Calculated properties

Q: What does HSE06 give for Mg3AuAg2 [P4/mmm] (remark: without LO-TO splitting)?
A: The highest Γ-point phonon frequency is 253 cm⁻¹.

Task: estimate the PBEsol result for copper bismuth tungsten oxide (CuBiW2O8) [No. 1] ((001) biaxial strain, ε = +0.5%) (remark: without LO-TO splitting).
Answer: highest Γ-point phonon frequency 873 cm⁻¹

Task: estimate the PET-OMat-S (machine-learned potential) result for lanthanum copper carbide (LaCuC2) [No. 63] (remark: without LO-TO splitting).
Answer: highest Γ-point phonon frequency 1331 cm⁻¹

Q: What does r2SCAN give for CdClIMgO2Pb [No. 8] (remark: without LO-TO splitting)?
A: The highest Γ-point phonon frequency is 528 cm⁻¹.

When CuGaSe2 (I-42d) is measured, the highest zone-centre phonon is 257 cm⁻¹ (polarised infrared reflectivity).
Task: estimate the optB88-vdW result for chalcopyrite CuGaSe2 (remark: without LO-TO splitting).
Answer: highest Γ-point phonon frequency 235 cm⁻¹

Task: estimate the PBEsol result for sodium barium tin chloride (Na2BaSnCl6) [No. 146] (remark: without LO-TO splitting).
Answer: highest Γ-point phonon frequency 214 cm⁻¹

Task: estimate the PBEsol result for As4In6PSb [No. 156] (remark: without LO-TO splitting).
Answer: highest Γ-point phonon frequency 299 cm⁻¹

Task: estimate the PET-OMAD-S (machine-learned potential) result for Hg3S5Se3Zn5 [No. 156] ((0001) biaxial strain, ε = -1.2%) (remark: without LO-TO splitting).
Answer: highest Γ-point phonon frequency 325 cm⁻¹

Task: estimate the PET-OMat-S (machine-learned potential) result for intermetallic TaPt [No. 63] (remark: without LO-TO splitting).
Answer: highest Γ-point phonon frequency 176 cm⁻¹

Task: estimate the PBEsol result for tetragonal IrV ([110]–[001] shear strain: +3.6%) (remark: without LO-TO splitting).
Answer: highest Γ-point phonon frequency 255 cm⁻¹

Q: What does PBEsol give for CaGeHfO5 [No. 15] (+3% (001) biaxial strain, out-of-plane dimension fixed) (remark: without LO-TO splitting)?
A: The highest Γ-point phonon frequency is 823 cm⁻¹.

Q: What does r2SCAN give for intermetallic TiFe4Pd [No. 216] (in the unit cell of ZrFe4Pd) (remark: doubtful; without LO-TO splitting)?
A: The highest Γ-point phonon frequency is 369 cm⁻¹.